Computed values

DFT-r2SCAN run on LaIrSn2 [#63] finished: volume = 25.1 Å³/atom
DFT-r2SCAN run on FeCoSi2 [#4] finished: volume = 10.7 Å³/atom
DFT-r2SCAN run on MgAlSi [#129] finished: volume = 17.9 Å³/atom
DFT-r2SCAN run on Sr2CaTeO6 [#148] finished: volume = 13.9 Å³/atom; vs observed: Sr2CaTeO6 (P21/c): volume 13.91 Å³/atom (diffraction)
DFT-r2SCAN run on ZnTcF6 [#163] finished: volume = 12.5 Å³/atom
DFT-r2SCAN run on Y2RhPt [#225] finished: volume = 20.5 Å³/atom
r²SCAN+rVV10 run on C4H7N3O6 [#14] finished: volume = 9.5 Å³/atom; vs observed: volume 10.06 Å³/atom (100 K, diffraction)
r²SCAN+rVV10 run on C19H13NO [P-1] finished: volume = 9.2 Å³/atom
DFT-r2SCAN run on TaMo2B4 [#71] finished: volume = 9.8 Å³/atom
DFT-r2SCAN run on SrYSe2F [#129] finished: volume = 24.3 Å³/atom
r²SCAN+rVV10 run on C13H10BF2N3 [Cc] finished: volume = 9.5 Å³/atom
DFT-r2SCAN run on Ti2NiZn2 [P4/nmm] finished: volume = 14.2 Å³/atom
DFT-r2SCAN run on LiSbTe3O12 [#3] finished: volume = 12.3 Å³/atom
DFT-r2SCAN run on Ba8Ru3N8 [C2/m] finished: volume = 22.8 Å³/atom
r²SCAN+rVV10 run on Fr2NaSb [#194] finished: volume = 47.1 Å³/atom
DFT-r2SCAN run on CaAg3Ge2 [Immm] finished: volume = 19.9 Å³/atom
r²SCAN+U run on Ga2CrVO6 [#146] finished: volume = 9.9 Å³/atom
DFT-r2SCAN run on CsK2B4PO10 [#2] finished: volume = 13.8 Å³/atom
r²SCAN+rVV10 run on YPaS4 [C2/m] finished: volume = 26.9 Å³/atom
DFT-r2SCAN run on TiV2As3 [#26] finished: volume = 16.4 Å³/atom
DFT-r2SCAN run on WFeP [Pnma] finished: volume = 11.9 Å³/atom
DFT-r2SCAN run on BaCuP [#187] finished: volume = 23.3 Å³/atom
DFT-r2SCAN run on Ti2VGa [P4/mmm] finished: volume = 15.6 Å³/atom
r²SCAN+rVV10 run on SrUZrS6 [#163] finished: volume = 26.4 Å³/atom